Calculated properties

At the HSE06 level, Ba2CuN2 (space group I4/mmm) (on the lattice of Ca2CuN2) shows a calculated band-gap energy of 0.00 eV.
According to AM05, Al3NP2 (space group Imm2) has a calculated band-gap energy of 0.24 eV.
According to HSE06, Sc2Te3 (space group C2/c) has a calculated band-gap energy of 0.57 eV.
According to HSE06, MgCd2S3 (space group Immm) has a calculated band-gap energy of 1.67 eV.
According to HSE06, In3AlP3Bi (space group R3m) has a calculated band-gap energy of 0.57 eV.
According to PBEsol, wurtzite ZnS (space group P6_3mc) (under biaxial strain of -1% in the (10-10) plane) has a calculated band-gap energy of 2.20 eV. Measurements on unstrained ZnS (2H, P63mc) find a band gap of 3.91 eV (2 K, gap at Gamma).
At the GW (G₀W₀@r²SCAN) level, MnAl2Te4 (space group I-42m) shows a calculated band-gap energy of 2.43 eV.
According to GW (G₀W₀@r²SCAN), Rb2Li2MgZnSe4 (space group C222) has a calculated band-gap energy of 3.93 eV.
According to SOGGA11, AlPt2Si2 (space group C2/m) has a calculated band-gap energy of 0.00 eV.
At the WC level, Cr2PtAu5 (space group I4/mmm) shows a calculated band-gap energy of 0.00 eV.
At the HSE06 level, tetragonal PdO (space group P4_2/mmc) (+1% uniaxial deformation along [001]) shows a calculated band-gap energy of 0.92 eV. In the lab, unstrained PdO (P42/mmc) shows a band gap of 0.8 eV.
At the r²SCAN+rVV10 level, Ga5AlSb6 (space group P3m1) shows a calculated band-gap energy of 0.59 eV.
According to LDA (VWN), Ta2V2WMn (space group P4mm) has a calculated band-gap energy of 0.00 eV.
At the HSE06 level, AlGaN2 (space group P4/mmm) (3 + 3 superlattice) shows a calculated band-gap energy of 2.95 eV.
According to DD-RSH-CAM, Tl2ZrBr5I (space group I4mm) (on the lattice of Cs2ZrBr5I) has a calculated band-gap energy of 4.35 eV.
At the vdW-DF-C09 level, MoAg (space group Amm2) shows a calculated band-gap energy of 0.00 eV.
At the mBEEF level, RuAl (space group P4mm) (keeping the AgAl lattice) shows a calculated band-gap energy of 0.00 eV. In the lab, unstrained RuAl (Pm-3m) shows a band gap of 0 eV (metallic, no gap).
At the r2SCAN level, LiYS2 (space group I4_1/amd) shows a calculated band-gap energy of 2.42 eV.
According to HISS, Rh2LiSi2 (space group P4/mbm) has a calculated band-gap energy of 0.00 eV.
According to mBJ, CaPbTi2O6 (space group Pmm2) has a calculated band-gap energy of 3.35 eV.
At the LDA level, Zn2NiCu (space group P4/mmm) shows a calculated band-gap energy of 0.00 eV.
According to DD-RSH-CAM, MgAg2SiTe4 (space group I-4) has a calculated band-gap energy of 1.94 eV.
According to evGW0@r²SCAN, Mg3ZnSTe3 (space group R3m) has a calculated band-gap energy of 3.11 eV.
According to r²SCAN+SOC, HgCN2 (space group P2_1/c) (+3% (010) biaxial strain, out-of-plane dimension fixed) has a calculated band-gap energy of 2.25 eV.